{"formula": "La2S3", "sg": "C2/m", "lab value": "La2S3 (Pnma): volume = 25.78 Å³/atom (diffraction)", "xc": "HSE", "volume [Å³/atom]": 31.6}
{"formula": "Pd5Ni", "sg": "P4/mmm", "case": "(110) surface, 7.7 Å film", "xc": "DFT-LDA", "net moment [μB/atom]": 0.31}
{"formula": "RhCo3Al4", "sg": "No. 123", "case": "neutral cobalt vacancy (V(Co)) (site 1 of 2), 32-site supercell", "xc": "r²SCAN", "remark": "doubtful: the cells may be in different spin or electronic states, so their differences needn't come from the stated change", "density of states within about 0.4 eV of the Fermi level [states/eV per atom]": 0.317, "net spin moment of the cell [μB]": 3.175}
{"formula": "Sc3Cu2Zn3", "sg": "No. 189", "case": "gallium substitutional on zinc (Ga(Zn)), 1 out of 9", "xc": "HSE", "density of states within about 0.4 eV of the Fermi level [states/eV per atom]": 0.600}
{"formula": "Ce4Rh12Si", "sg": "Im-3m", "xc": "rev-vdW-DF2", "density of states within about 0.4 eV of the Fermi level [states/eV per atom]": 1.276}
{"formula": "(110) IrRhIn2 surface", "sg": "No. 225", "case": "11.3 Å slab", "xc": "PET-MAD-S 1.6 (machine-learned potential)", "surface energy [J/m2]": 1.31}
{"formula": "(100) Y3Pd2 surface", "sg": "No. 127", "case": "3.8 Å slab", "xc": "GGA-PBEsol", "work function [eV]": 3.21}
{"formula": "Ti6ZnAs2", "sg": "P-62m", "case": "(10-10) surface, 17.8 Å film", "xc": "r²SCAN", "surface energy [J/m2]": 2.02}
{"formula": "WMo9Ge4Si2", "sg": "P1", "xc": "r²SCAN", "density of states within about 0.4 eV of the Fermi level [states/eV per atom]": 0.602}
{"formula": "SrYAuSe3", "case": "film, in (010) orientation,, ≈8-Å-thick layer with the outermost Se substituted by S, indices in the ordered crystal's lattice basis", "xc": "HSE", "ionization energy [eV]": 6.06}
{"formula": "HfPd2Si2", "sg": "I4/mmm", "case": "(100) surface, 7.8 Å film", "xc": "DFT-LDA", "remark": "doubtful: it includes the strain energy of another functional's geometry", "surface energy [J/m2]": 2.07}
{"formula": "InAl3PAs3", "sg": "P3m1", "case": "(11-20) surface, 6.1 Å film", "xc": "HSE", "electron affinity [eV]": 4.22}
{"formula": "Hf2NbTi2C5", "sg": "No. 166", "xc": "r²SCAN", "density of states within about 0.4 eV of the Fermi level [states/eV per atom]": 0.206}
{"formula": "Ba3AgSb2O9", "sg": "No. 164", "case": "neutral silver-on-antimony antisite defect (Ag(Sb)), 45-site supercell", "xc": "r²SCAN", "mean outward shift of the defect site's first shell of neighbours [Å]": 0.166, "largest shift of a host atom [Å]": 0.204}
{"formula": "stannite Cu2CdSnSe4", "sg": "I-42m", "lab value": "band gap = 0.98 eV", "xc": "HSE", "remark": "doubtful", "calculated widest gap near the Fermi level [eV]": 0.695}
{"formula": "Sc4AuZnGa2", "sg": "R-3m", "case": "Cd substituting for Zn, 1 in 4", "xc": "GGA-PBEsol", "density of states within about 0.4 eV of the Fermi level [states/eV per atom]": 0.734}